DFT results

We ran HSE06+D3(BJ) on trigonal Hf2 Se4 Sn1 Te2 (space group P3m1) and found that its calculated band gap is 0.0 eV.

We ran GGA-PBEsol on Zr2Ag3Ge (space group Pmm2) and found that its elastic Debye temperature is 277.2 K.

When RuAl2 (space group I4/mmm) is calculated with PET-OMAD-S (machine-learned potential), the bulk modulus is 166 GPa.

Experimentally, unstrained Bi2 Ce1 Li3 (P-3m1) has a = 4.679, c = 7.478 Å (single crystal, single-crystal X-ray diffraction). When trigonal Bi2 Ce1 Li3 (space group P-3m1) (+0.75% biaxial strain in the (10-10) plane) is calculated with GGA-PBEsol, the lattice constant c is 7.424 Å, the density is 6.885 g/cm³, the mean distance to the nearest neighbour is 2.885 Å, the shortest distance from Ce to its first shell of neighbours is 3.265 Å, the longest distance from Ce to its first shell of neighbours is 3.761 Å and the strain normal to the (10-10) plane is -0.389 %.

When trigonal O6 Se1 Sr1 Zr1 (space group P312) is calculated with OFR2, the hole mass (harmonic mean over directions) is 5.302 m_e.

When trigonal As1 Ga2 In1 N2 (space group P3m1) is calculated with r²SCAN, the volume is 16 Å³ per atom.

We ran GGA-PBEsol on hexagonal Be5 Ti1 (space group P6/mmm) (on the lattice of Be5Hf) and found that its calculated band gap is 0.0 eV.

We ran r²SCAN on LaAg2GeSi (space group I4mm) (+1.2% biaxial strain in the (001) plane) and found that its density of states within about 0.2 eV of the Fermi level is 0.260 states/eV per atom, its energy relative to the unstrained cell is 2.834 meV/atom and its mean in-plane stress, positive in tension is 1.701 GPa.

When orthorhombic Ba1 Bi2 Ca1 Zn1 (space group Cmc21) (+1% biaxial strain in the (001) plane) is calculated with r²SCAN, the longest distance from Ca to its first shell of neighbours is 3.294 Å and the strain normal to the (001) plane is -0.614 %.

When Mo7Rh (space group P4/mmm) is calculated with LAK (remark: doubtful: it includes the strain energy of another functional's geometry), the formation energy is 0.1 eV per atom.

When LiO (space group P42/mnm) (+0.8% uniaxial strain along [100]) is calculated with GGA-PBEsol, the energy relative to the unstrained cell is -0.003 meV/atom and the uniaxial stress, positive in tension is -0.019 GPa.

When rhombohedral H1 S2 Ta1 (space group R3m) is calculated with r2SCAN+D3(BJ) (remark: without LO-TO splitting), the highest zone-center phonon is 1471 cm⁻¹.

We ran r²SCAN on triclinic Mo3 O12 W1 (space group P1) (remark: doubtful) and found that its hole mass (harmonic mean over directions) is 3.024 m_e.

We ran GGA-PBEsol on monoclinic Ag2 Au1 (space group C2/m) (remark: without LO-TO splitting) and found that its highest zone-center phonon is 169 cm⁻¹.

We ran GGA-PBEsol on hexagonal Ga2 Pd4 Sc1 Zr1 (space group P-6m2) and found that its elastic constant C33 is 228.0 GPa, its elastic constant C44 is 37.96 GPa, its Poisson's ratio (Hill average) is 0.362, its longitudinal speed of sound in a polycrystal is 4.906 km/s, its transverse speed of sound in a polycrystal is 2.278 km/s and its elastic Debye temperature is 299.0 K.

When hexagonal FeS (iron monosulfide) (space group P63/mmc) is calculated with AM05 (remark: doubtful), the mean Fermi velocity is 2.473 10⁵ m/s.

When TaNb3Se2 (space group P4mm) (+3% biaxial strain in the (001) plane) is calculated with LDA (VWN), the density of states within about 0.2 eV of the Fermi level is 0.563 states/eV per atom.

When BSi2As (space group I-42d) (at 4.5 GPa) is calculated with PET-OMAD-S (machine-learned potential), the volume is 15 Å³ per atom.

When tetragonal Br2 Cl4 Hf1 Rb2 (space group I4/mmm) is calculated with GGA-PBEsol, the formation energy is -2.0 eV per atom.

We ran r²SCAN on tetragonal As1 Cd1 Pt5 (space group P4/mmm) (on the lattice of CdPt5P) and found that its lowest optical phonon at the zone centre (negative if imaginary) is 73.11 cm⁻¹.

We ran HSE on rhombohedral In4 P1 Sb3 (space group R3m) and found that its volume is 33 Å³ per atom.

When tetragonal Au2 In1 O4 (space group I41/a) is calculated with GGA-PBEsol, the volume is 12 Å³ per atom.

When TiNb (space group Cmmm) is calculated with GGA-PBEsol, the lattice constant a is 4.498 Å, the lattice constant b is 4.617 Å, the lattice constant c is 3.228 Å, the density is 6.974 g/cm³ and the mean distance to the nearest neighbour is 2.768 Å.

When trigonal Ga1 Ge1 O3 (space group P-31m) (-1.2% uniaxial strain along [11-20]) is calculated with r²SCAN (remark: without LO-TO splitting), the highest zone-center phonon is 804 cm⁻¹.

We ran GGA-PBEsol on tetragonal AgTaF6 (silver hexafluorotantalate) (space group P42/mcm) and found that its formation energy is -2.7 eV per atom.

When tetragonal CaN2 (calcium pernitride) (space group I4/mmm) (on the lattice of SrN2) is calculated with vdW-DF-C09, the density of states within about 0.2 eV of the Fermi level is 0.532 states/eV per atom, the mean Fermi velocity is 4.671 10⁵ m/s, the Drude plasma energy (mean over directions) is 4.754 eV, the Drude plasma energy (in the basal plane) is 3.922 eV, the Drude plasma energy (along c) is 6.087 eV and the resistivity times mean free path, ρλ (mean over directions) is 11.37 10⁻¹⁶ Ω m².

When unstrained YVO4 (I41/amd) is measured, the static permittivity is 11.03 (polycrystal, microwave TE01δ resonator). We ran r²SCAN on scheelite-type yttrium vanadate (-2% uniaxial strain along [001]) and found that its static dielectric constant is 16.

We ran HSE on CdAlAsSe (space group R3m) (-3% biaxial strain in the (0001) plane, other dimensions held) and found that its calculated band gap is 2.1 eV.

When Zr2Nb2CO3 (space group Cmmm) is calculated with GGA-PBEsol, the volume is 11 Å³ per atom.

When rhombohedral Cs1 Ge1 H3 (space group R3m) is calculated with GW (G0W0@r2SCAN), the calculated smallest direct gap is 3.215 eV.

When tetragonal Pb1 Se2 Sr1 (space group P4/mmm) is calculated with r²SCAN, the volume is 30 Å³ per atom.

We ran HSE on MoGeSi (space group Cmmm) and found that its lowest optical phonon at the zone centre (negative if imaginary) is 172.0 cm⁻¹.